First-principles data

PBEsol on HSE06 bands+SOC predicts that rock-salt CaS (Fm-3m) has an isotropically averaged electron mobility μe at 300 K of 80.10 cm²/Vs. DFT (PBEsol) gives rocksalt zirconium nitride (at 16 GPa) an electron-phonon coupling strength λ of 0.625 and an electron mean free path at 300 K of 7.382 nm. When ZrN (Fm-3m) at ambient pressure is measured, the electron–phonon coupling constant is 0.6266 (by McMillan's formula).